DFT results

* Zr3O2 in R-3c: r2SCAN+rVV10 mean atomic volume 14.3 Å³ per atom
* MgSnN2 in I4_1/amd: HSE06 hybrid DFT mean atomic volume 11.1 Å³ per atom
* KAuS in Cmcm: r2SCAN+rVV10 mean atomic volume 26.3 Å³ per atom [experimental value: volume = 26.89 Å³/atom (diffraction)]
* SrWN3 in P2_1/c: r2SCAN+rVV10 mean atomic volume 16.9 Å³ per atom
* BiGaTeO6 in P-31c: r2SCAN+rVV10 mean atomic volume 12.7 Å³ per atom
* Lu3SbO7 in Cmcm: r2SCAN meta-GGA mean atomic volume 12.7 Å³ per atom
* Hf3O3N2 in Cmcm: r2SCAN meta-GGA mean atomic volume 13.9 Å³ per atom
* AgAlSnSe4 in I-4: r2SCAN meta-GGA mean atomic volume 27.5 Å³ per atom